Computed values

1. In<sub>4</sub>Ga<sub>2</sub>P<sub>5</sub>As (space group Pm, no. 6), neutral In vacancy (V<sub>In</sub>) (site 1 of 4), 24-atom cell: HSE06 (remark: doubtful: the moment doesn't fit the electron count, so bands are partly filled on this k-mesh) theoretical widest gap near the Fermi level 0.617 eV, theoretical gap between filled and empty levels 0.000 eV, net spin moment of the cell 1.5 μB, largest spin moment on one atom 0.489 μB
2. Ba<sub>2</sub>AgO<sub>6</sub>I (space group R-3, no. 148), Se-on-I substitution (Se<sub>I</sub>), 1 in 4: HSE06 theoretical widest gap near the Fermi level 1.321 eV, theoretical gap between filled and empty levels 0.000 eV, net spin moment of the cell 1 μB, largest spin moment on one atom 0.130 μB
3. LaH6P3O12 (space group P3): rVV10 theoretical widest gap near the Fermi level 5.134 eV, theoretical gap between filled and empty levels 5.134 eV
4. BiNbO4 (space group P-1), Sb substituting for Bi (6-fold site), 1 in 4: DSH theoretical widest gap near the Fermi level 4.378 eV, theoretical gap between filled and empty levels 4.378 eV; vs measured: BiNbO4 (P-1): optical gap = 3.36 eV (at an unstated temperature, by diffuse reflectance, on a polycrystal)
5. BaC2 (space group C2/c): HSE06 theoretical widest gap near the Fermi level 3.268 eV, theoretical gap between filled and empty levels 3.268 eV
6. Ba2UCuO6 (space group I4/m): HSE06 theoretical widest gap near the Fermi level 3.186 eV, theoretical gap between filled and empty levels 3.186 eV, largest spin moment on one atom 0.725 μB
7. LiC<sub>2</sub>HO<sub>2</sub> (space group P-1, no. 2), N-on-C substitution (N<sub>C</sub>) (next to 1 H), 1 in 12: HSE06 (remark: doubtful) theoretical widest gap near the Fermi level 2.254 eV
8. CsH<sub>2</sub>I (space group Pmmn, no. 59): HSE06 theoretical widest gap near the Fermi level 5.483 eV, theoretical gap between filled and empty levels 5.483 eV
9. Rb4AuBr3 (space group Cmmm), neutral Rb interstitial, 32-atom cell: HISS theoretical widest gap near the Fermi level 3.507 eV, theoretical gap between filled and empty levels 0.207 eV, net spin moment of the cell 1 μB, largest spin moment on one atom 0.046 μB
10. Ba4Sr2O5N (space group C2), close pair: B3LYP (remark: doubtful: the run may have ended in a false, metastable or unconverged electronic or spin state) theoretical widest gap near the Fermi level 0.617 eV, theoretical gap between filled and empty levels 0.617 eV
11. Si5Ge4Sn (space group Cm), neutral Sn-on-Ge antisite (next to 2 Ge, 1 Si and 1 Sn), 30-atom cell: r²SCAN theoretical widest gap near the Fermi level 0.445 eV, theoretical gap between filled and empty levels 0.445 eV
12. orthorhombic CaZrO<sub>3</sub> (space group Pnma, no. 62): DD-RSH-CAM theoretical widest gap near the Fermi level 6.921 eV, theoretical gap between filled and empty levels 6.921 eV
13. Na<sub>2</sub>PbGeSe<sub>4</sub> (space group Cm, no. 8): HSE06 theoretical widest gap near the Fermi level 2.172 eV, theoretical gap between filled and empty levels 2.172 eV
14. Al<sub>2</sub>AsSb (space group I-42d, no. 122), Ga-on-Al substitution (Ga<sub>Al</sub>), 12.5% Ga: SOGGA11-X theoretical widest gap near the Fermi level 3.449 eV, theoretical gap between filled and empty levels 3.449 eV
15. ScInTe<sub>3</sub> (space group Cc, no. 9), Bi-on-Te substitution (Bi<sub>Te</sub>) (next to 1 In and 2 Sc), 1 in 18: HSE06 theoretical widest gap near the Fermi level 0.457 eV, theoretical gap between filled and empty levels 0.000 eV
16. trigonal Se: vdW-DF-cx theoretical widest gap near the Fermi level 0.795 eV, theoretical gap between filled and empty levels 0.795 eV; vs measured: band gap = 1.8 eV (hexagonal selenium, quoted experimental value)
17. Bi2Si3O9 (space group P63/m), Se substituting for O (next to 2 Si), 1 in 18: HSE06 theoretical widest gap near the Fermi level 4.114 eV, theoretical gap between filled and empty levels 4.114 eV
18. In<sub>8</sub>PAs<sub>7</sub> (space group Pm, no. 6): HSE06 theoretical widest gap near the Fermi level 0.508 eV, theoretical gap between filled and empty levels 0.508 eV
19. LiH<sub>3</sub>O<sub>2</sub> (space group C2/m, no. 12), neutral H vacancy (V<sub>H</sub>) (site 1 of 2), 48-atom cell: RS-DDH (remark: doubtful) theoretical widest gap near the Fermi level 5.699 eV
20. Mg2Pb3S5 (space group C2/m): HSE06 theoretical widest gap near the Fermi level 0.733 eV, theoretical gap between filled and empty levels 0.733 eV
21. Sn3O4 (space group P21/c), Ru substituting for Sn (3-fold site), 1 in 12: LDA theoretical widest gap near the Fermi level 0.496 eV, theoretical gap between filled and empty levels 0.496 eV; vs measured: Sn3O4 (P21/c): band gap = 2.46 eV (powder, nanostructure, UV-vis diffuse reflectance)
22. K<sub>2</sub>NaAlP<sub>2</sub> (space group Ibam, no. 72): HLE16 theoretical widest gap near the Fermi level 2.689 eV, theoretical gap between filled and empty levels 2.689 eV
23. Ga<sub>2</sub>Al<sub>4</sub>P<sub>3</sub>Sb<sub>3</sub> (space group Pm, no. 6), neutral Cu interstitial (Cu<sub>i</sub>), 48-atom cell: HSE06 theoretical widest gap near the Fermi level 0.618 eV, theoretical gap between filled and empty levels 0.000 eV
24. Sb6Se2Te7 (space group Cm): M05-2X theoretical widest gap near the Fermi level 2.537 eV, theoretical gap between filled and empty levels 2.537 eV